Calculated properties

- KCaP3O9 (P-6c2): r2SCAN0 magnetic moment 0.00 μ_B/atom
- Fr2CsBr5 (C2/m): r2SCAN+rVV10 density 5.20 g/cc, decomposition energy ΔEd (compound minus competing phases) 37 meV atom⁻¹
- protactinium (Pa) (R-3m): optB86b-vdW magnetic moment 0.00 μ_B/atom
- Am2Mo3Si4 (P2_1/c): the free ion's multiplets free-ion μ_eff of the f ion at 300 K 1.1 Bohr magnetons
- chromium tetrafluoride (CrF4) (P4_12_12): r2SCAN ΔEf -2.70 eV per atom [experimental value: CrF4 (phase not stated): formation enthalpy = -1199.5 kJ/mol (298 K)]
- CaK2O4Sn (P2/m), gap: HSE06, wavelength: 589, thickness: 500: r2SCAN with independent particles and HSE06's gap high-frequency dielectric constant ε∞ in the independent-particle approximation 3.24
- Al2S3 (R-3c): G0W0@r2SCAN, before the exciton calculated G0W0 band gap without excitonic effects 3.85 eV
- O23Se11Sr (P1): r2SCAN+rVV10 density 4.29 g/cc, decomposition energy ΔEd (compound minus competing phases) 30 meV atom⁻¹, atomization energy per atom 3.70 eV per atom
- As4BeGa2Sn (I-4): r2SCAN volume 22.5 Å^3/atom
- AuF4Tl (I4/mcm): r2SCAN+rVV10 volume 17.6 Å^3/atom
- CrFe2LiO4 (C2): PBE0 magnetic moment 0.00 μ_B/atom
- Li3CuSbO5 (P-1): r2SCAN volume 9.6 Å^3/atom
- Be2MnRb2S4 (C2/c): r2SCAN ΔEf -1.29 eV per atom
- sodium hexafluoronickelate(III) (Na3NiF6) (P2_1/m): r2SCAN+U density 3.35 g/cc
- ferrous oxide (FeO) (C2/c): r2SCAN+U degree of spin polarisation of a current flowing in the best direction 0.0 %, largest altermagnetic band splitting 0.00 eV, mean altermagnetic band splitting 0.000 eV, altermagnetic (AM) stabilisation energy ΔE = min(E_non-AM) − min(EAM) -18.6 meV per magnetic atom
- YSI (Pmmn): DD-r2SCANH with spin-orbit coupling DD-r²SCANH Eg(min. direct) − Eg(fundamental) 0.00 eV
- delafossite CuCoO2 (R-3m): r2SCAN+U ε_inf 9.12, lowest optical phonon frequency at Γ 146 cm⁻¹, highest zone-centre phonon wavenumber with the longitudinal-optical (LO) correction 766 cm⁻¹
- double perovskite MgO6Pb2Te (R-3): r2SCAN with spin-orbit coupling VBM spin splitting (r2SCAN) 0.000 meV, r2SCAN Rashba coefficient αR at the valence band maximum 0.00 eV Å, CBM spin splitting (r2SCAN) 0.000 meV, CBM Rashba splitting parameter calculated with r²SCAN 0.00 eV Å, valley splitting at the valence band maximum (r2SCAN) 0.000 meV
- GeNbNi (Pnma): r2SCAN volume 14.1 Å^3/atom
- BiNi9 (I4/mmm), u: 7.4, double counting: fixed, kelvin: 600: PBEsol+DMFT at 600 K with U = 7.4 eV and a fixed double counting proportion of states on the magnetic ions at the poorer edge of the DMFT band gap, defined as 0 if the gap is absent or set by a broad band 0.0 %
- FeRuSi2U (P4/nmm): r2SCAN ΔEf -0.61 eV per atom
- Al3Gd2O12WY (P1): r2SCAN+U (remark: the magnetic order is undecided) magnetic moment 0.74 μ_B/atom
- SmCu2In (Fm-3m): r2SCAN volume 18.5 Å^3/atom [experimental value: volume = 19.07 Å³/atom (diffraction)]
- N2NbU (R-3m): the Hubbard-I limit (on PBEsol, with multiplets scaled as the lanthanides' are) f-ion oxidation state (Hubbard-I) 4, energy to transfer an electron from the valence band to the f shell (Hubbard-I) 0.0 eV